Calculated properties

## NdCoAl4 [Pmma]
r2SCAN results
remark: 4f moments left out
net magnetization: 0.00 μ_B/atom

## orthorhombic BeSiN2 [Pna21, orthorhombic]
HSE06 results
net magnetization: 0.00 μ_B/atom

## ordered inverse spinel Mg2TiO4
r2SCANh results
net magnetization: 0.00 μ_B/atom

## Lu2Y [R-3m, rhombohedral]
r2SCAN results
remark: the magnetic order is undecided
net magnetization: 0.52 μ_B/atom

## orthorhombic GdInO3
r2SCAN results
remark: the magnetic order is undecided
net magnetization: 0.00 μ_B/atom

## K2ZnSnTe4 [I-42m]
r2SCAN+rVV10 results
net magnetization: 0.00 μ_B/atom

## hexagonal Ga2S3
r2SCANh results
net magnetization: 0.00 μ_B/atom

## Sb2Te2S [R-3m, rhombohedral]
r2SCAN+D4 results
net magnetization: 0.00 μ_B/atom

## MoCr2 [Fd-3m, cubic]
r2SCAN+rVV10 results
net magnetization: 0.00 μ_B/atom

## HgPb4 [I4/m, tetragonal]
r2SCAN results
net magnetization: 0.00 μ_B/atom

## SrLa2Ga6 [P6/mmm, hexagonal]
r2SCAN results
net magnetization: 0.00 μ_B/atom

## Pr5Co19B6 [P6/mmm, hexagonal]
r2SCAN results
remark: 4f moments left out; the magnetic order is undecided
net magnetization: 0.63 μ_B/atom
observed: saturation moment per atom 0.79 μB (saturation magnetization)